ZrMo2CN2 (Imm2) was studied in r2SCAN, where its ΔEf equals -0.67 eV atom⁻¹.
Within EAM (force field), L21 TiCo2Al (+2% uniaxial deformation along [110], cell otherwise fixed) (remark: without LO-TO splitting) is found to have a maximum zone-center phonon frequency (no LO-TO splitting) of 269 cm-1.
Within evGW@r²SCAN, B7NP6 (I-4m2) is found to have a calculated E_gap of 1.46 eV.
MgZrIrCo (F-43m) (+3% biaxial strain in the (110) plane) was studied in MN15-L, where its density of states N(E) averaged over approximately EF ± 0.2 eV equals 0.344 states/eV per atom and its average vF equals 3.525 10⁵ m/s.
Within HSE06, SrLaO4 (Cm) (+2.25% biaxial strain in the (100) plane, other dimensions held) is found to have a calculated E_gap of 0.00 eV.
Within PBEsol+DMFT, TaCoIrAl (Pmmm) (lattice parameters set to TaRuIrAl values) is found to have a largest local d moment surviving at long times in the paramagnet of 0.673 μB, a maximum equal-time d-shell moment of 1.528 μB and a quasiparticle mass enhancement of 1.872.
CuBC4N4 (P-43m) was studied in evGW0@PBEsol, where its calculated E_gap equals 5.78 eV.
Zr3S2Te4 (P3m1) was studied in r²SCAN+rVV10, where its volume per atom equals 28.2 A^3/atom.
Ni2PtAg3Bi6 (R-3) (under biaxial strain of +0.5% in the (0001) plane) was studied in PET-OMAD-S (machine-learned potential), where its elastic strain energy equals 0.378 meV atom⁻¹ and its ⟨σ∥⟩ (tension positive) equals 0.534 GPa.
KNaBaSn (F-43m) was studied in HSE06, where its calculated Eg (direct) equals 1.170 eV.
Within MS-PBEl, V5W3 (Cmmm) (lattice parameters set to Ta5W3 values) is found to have a density of states N(E) averaged over approximately EF ± 0.2 eV of 1.477 states/eV per atom.
Within r2SCAN, LaSi2NbO8 (I-4m2) is found to have a ΔEf of -3.07 eV atom⁻¹.
Y10PN (P2/m) (+2% biaxial strain in the (001) plane) was studied in PBEsol, where its density of states N(E) averaged over approximately EF ± 0.4 eV equals 1.271 states/eV per atom, its elastic strain energy equals 7.995 meV atom⁻¹ and its ⟨σ∥⟩ (tension positive) equals 2.199 GPa.
Within r2SCAN, AlGa3P3As (Pm) is found to have an average nearest-neighbor distance at the 4-coordinate Ga site of 2.387 Å.
Ba2Ni3Ga (Pmm2) was studied in PET-OMat-S (machine-learned potential), where its polycrystalline shear modulus in the Voigt-Reuss-Hill approximation equals 19.22 GPa, its E_VRH equals 50.87 GPa, its VRH Poisson's ratio equals 0.323, its polycrystalline longitudinal sound velocity equals 3.488 km s⁻¹, its shear sound speed (polycrystalline) equals 1.784 km s⁻¹ and its θD from elastic constants equals 206.7 K.
Within PBEsol, RbNa2H3 (Immm) (uniaxially strained by +0.75% along [001]) is found to have a calculated Eg (direct) of 2.964 eV.
ZrVRu2 (Fm-3m) was studied in HSE06, where its wavenumber of the lowest-lying optical phonon at the Brillouin zone centre (negative if imaginary) equals 144.3 cm-1.
Within HSE06, Rb4PdPtSe4 (C2/m) is found to have a calculated E_gap of 1.70 eV.
Within r2SCAN, In3Ga2AlAs6 (P-4m2) is found to have an electron band mass of 0.04 m₀.
Within HLE16, NaTlCdTe2 (C2/m) is found to have a hole effective mass mh* harmonically averaged over directions of 0.843 m₀.
MgZn3Sn4As8 (P1) was studied in r2SCAN (remark: without LO-TO splitting), where its maximum zone-center phonon frequency (no LO-TO splitting) equals 305 cm-1.
CsK2In2I5 (C2/m) was studied in r2SCAN, where its hole effective mass mh* harmonically averaged over directions equals 1.634 m₀, its polycrystalline shear modulus in the Voigt-Reuss-Hill approximation equals 5.48 GPa, its E_VRH equals 14.34 GPa, its highest zone-center phonon frequency of the computed cell equals 113.1 cm-1, its formation energy referenced to the C2/m phases of Cs3In2I5 and K3In2I5 equals 3.794 meV atom⁻¹ and its VRH Poisson's ratio equals 0.308.
CsNa2Bi (Fm-3m) was studied in SOGGA, where its ΔEf equals -0.33 eV atom⁻¹.
SrNiAuZn (R3m) was studied in r2SCAN, where its volume per atom equals 21.5 A^3/atom.
Within r2SCAN, chalcopyrite AgInTe2 (remark: without LO-TO splitting) is found to have a maximum zone-center phonon frequency (no LO-TO splitting) of 164 cm-1. When it is measured, the highest zone-centre phonon is 168 cm⁻¹ (far-infrared reflectivity).
Within HSE06, Y2S3 (P-3m1) is found to have a calculated Eg (direct) of 3.037 eV. In experiments on Y2S3 (monoclinic, P21/m), the band gap is 2.58 eV.
Ca3Al2As4 (C2/c) was studied in HSE06, where its wavenumber of the lowest-lying optical phonon at the Brillouin zone centre (negative if imaginary) equals 73.30 cm-1.
CoNiCuGa2 (P3m1) was studied in PET-OMat-S (machine-learned potential), where its compression modulus equals 130 GPa.
Within HISS+SOC, Ta2GeP (Pc) is found to have a calculated E_gap of 0.00 eV.
Within HISS, Y2Ga2Se (C2/m) is found to have a volume per atom of 22.2 A^3/atom.
Within PBEsol, In3AlN3As (P3m1) is found to have a wavenumber of the lowest-lying optical phonon at the Brillouin zone centre (negative if imaginary) of 49.67 cm-1.
Within LDA, MgH4O2I2 (C2/m) is found to have a hole effective mass mh* harmonically averaged over directions of 0.928 m₀.